Computed values

[r2SCAN+U] Ba2Cu3O4F2 (space group #139): net spin moment = 0.09 μ_B/atom
[r2SCAN+rVV10] Tl5LaBr8 (space group I-4): formation energy from the elements = -1.34 eV atom⁻¹
[r²SCAN] Mn5Pd6Zn (space group #71): ħω_p = 2.58 eV, root-mean-square Fermi velocity = 5.39 ×10⁵ m/s, product of resistivity and mean free path = 42.5 ×10⁻¹⁶ Ω m², plasma frequency along the direction where it is lowest = 2.36 eV, maximum Drude plasma frequency = 2.95 eV, product of bulk resistivity and mean free path (ρ0λ) along the optimal axis = 32.4 ×10⁻¹⁶ Ω m²
[r2SCAN+U] Sr2FeRhO6 (space group Fm-3m): magnetisation μ0M = 0.68 T, spin polarization at the Fermi level = -100 %
[r²SCAN] Fr3PtO4 (space group #139): DOS effective mass md* of the conduction band = 5.8 mₑ, conduction-band effective DOS at 300 K = 3.5e+20 cm⁻³, spacing of the two lowest conduction bands in the spin channel of the CBM = 0.00 eV, hole effective mass = 6.4 mₑ, hole density-of-states effective mass = 4.9 mₑ, effective DOS Nv (T = 300 K) = 2.7e+20 cm⁻³
[r²SCAN] V5Ge2As (space group I4/mcm): 4s orbital population per As atom (occupied states) = 1.5, DOS-weighted average of E − EF over occupied As 4s states = -12.76 eV, 4p orbital population per As atom (occupied states) = 3.8, DOS-weighted average of E − EF over occupied As 4p states = -5.01 eV
[r²SCAN] Ba2MgAg2 (space group #12): average volume of barium atoms by Bader partitioning = 34.1 Å³, average volume of magnesium atoms by Bader partitioning = 15.3 Å³, average volume of silver atoms by Bader partitioning = 42.1 Å³
[r2SCAN+rVV10 shifted to the HSE06 gap] Ba2HfSeS3 (space group Immm): index of refraction along a at a wavelength of 589 nm = 2.71, refractive index at 589 nm for light polarized along b = 2.80, refractive index for 589 nm light polarised parallel to the c-axis = 2.70
[r²SCAN] Ta3V3B4 (space group Amm2): shear modulus G = 206 GPa, Young's modulus E = 493 GPa, Poisson ratio (ν) = 0.20, ρ = 10.9 g/cm^3, modulus of hydrostatic compression = 273 GPa, elastic anisotropy (universal index) = 0.07
[r2SCAN+rVV10] C13H13O5PW (space group #2): 3p orbital population per P atom (occupied states) = 2.7, occupied P 3p band center relative to the valence band maximum = -2.92 eV, 2p orbital population per O atom (occupied states) = 4.4, occupied O 2p band center relative to the valence band maximum = -6.31 eV
[r²SCAN] Ti2PtN (space group R-3m): ħω_p = 4.36 eV, root-mean-square Fermi velocity = 4.17 ×10⁵ m/s, product of resistivity and mean free path = 11.7 ×10⁻¹⁶ Ω m², plasma frequency along the direction where it is lowest = 2.25 eV, maximum Drude plasma frequency = 5.09 eV, product of bulk resistivity and mean free path (ρ0λ) along the optimal axis = 8.68 ×10⁻¹⁶ Ω m²
[r²SCAN] Bi5Ru2O12 (space group #12): absolute local spin moment on Ru including SOC = 1.22 μB
[r²SCAN] Hf4InC2Bi (space group P-6m2): shear modulus G = 84.8 GPa, Young's modulus E = 211 GPa, Poisson ratio (ν) = 0.24, ρ = 12.4 g/cm^3, modulus of hydrostatic compression = 137 GPa, elastic anisotropy (universal index) = 0.00
[r2SCAN+U] BaSr7Fe8O24 (space group #221): formation energy from the elements = -2.23 eV atom⁻¹
[r²SCAN] CaNi2As2 (space group #139): L* = 76, a* = -8, b* = 13, chroma (C*ab) = 15
[r²SCAN] YZnIn (space group #187): Vzz(In) = 11.8 ×10²¹ V/m², ηQ(In) = 0.00, In NQCC (absolute value) = 221 MHz, highest nuclear quadrupole resonance frequency of indium = 36.9 MHz
[r²SCAN] RbLi2SnF8 (space group P-1): electron effective mass at 6° from [1−10] = 11 mₑ, electron effective mass at 7° from [110] = 33 mₑ
[r²SCAN] Sr2AlRuO6 (space group #166): formation energy from the elements = -2.56 eV atom⁻¹
[r²SCAN] HoFe2Ge2 (space group #139): cell volume per atom = 16.5 Å^3/atom
[r2SCAN+rVV10] Cs2LaNpSe4 (space group P-3m1): Vzz(Cs) = -12.7 ×10²¹ V/m², ηQ(Cs) = 0.00, Cs NQCC (absolute value) = 1.06 MHz, highest nuclear quadrupole resonance frequency of cesium = 0.226 MHz, Vzz(La) = 3.58 ×10²¹ V/m², ηQ(La) = 0.00
[r²SCAN] Sr2Pt3AuGa4 (space group #115): 5d orbital population per Pt atom (occupied states) = 9.1, DOS-weighted average of E − EF over occupied Pt 5d states = -3.42 eV, 5d orbital population per Au atom (occupied states) = 9.6, DOS-weighted average of E − EF over occupied Au 5d states = -5.20 eV, 4s orbital population per Ga atom (occupied states) = 1.4, DOS-weighted average of E − EF over occupied Ga 4s states = -6.61 eV
[r²SCAN] Ba4In3 (space group #166): maximum ρλ over the transport axes = 86.0 ×10⁻¹⁶ Ω m², current spin polarisation P = -99 %
[HSE] Li2O2 (space group Cmce): calculated band gap = 5.29 eV; vs experiment: Li2O2 (P63/mmc): optical gap 3.0 eV (powder, 295 K, UV/Vis diffuse reflectance)
[r2SCAN+rVV10] La6Ge2Bi3Te (space group #12): cell volume per atom = 34.0 Å^3/atom